First-principles data

crystal	symmetry	theory	result	measured
Mn3Ni	P-4m2	r²SCAN	magnetisation μ₀M with spins free to rotate 0.00 T; energy gain of the most stable spin configuration, collinear or otherwise, over ferromagnetic alignment 243 meV per magnetic atom	-
HP-bismuth(III) oxide	P31c	r²SCAN	bulk modulus 41 GPa	bulk modulus = 32.8 GPa (equation of state from high-pressure diffraction)
ZrTiVMn3	P4mm	r²SCAN	bulk modulus 75 GPa	-
Ag2Mg2SiO5	Ama2	r²SCAN	computed smallest direct gap 0.67 eV	-
La3CuS5	P63/mcm	rev-vdW-DF2	total magnetic moment per atom 0.0 μB/atom	-
In2MoO5	Cc	r2SCAN+U	total magnetic moment per atom 0.0 μB/atom	-
YbSiBr6	P1	r2SCAN+rVV10	mean atomic volume 36 Å³/atom	-
MgSn3As2Br2	R3m	r2SCAN+rVV10	ΔE_f -0.5 eV/atom	-
Al2TiS4	P-3m1	r2SCAN+rVV10	mean atomic volume 20 Å³/atom	-
YCu2O4	C2/c	HSE	largest site-resolved magnetic moment 0.71 μ_B; saturation magnetisation μ_0M_s 0.00 T; FM stabilisation energy against the most favourable competing order -2 meV per magnetic atom	-
CrBi3As	P-1	r2SCAN+rVV10	theoretical density 8.91 g/cm3; E_compound − E_competing phases 74 meV atom⁻¹; E_coh 2.98 eV/atom; density of states at the Fermi energy 0.19 per eV per atom	-
Ce3Pr	Pm-3m	r²SCAN	mean atomic volume 32 Å³/atom	-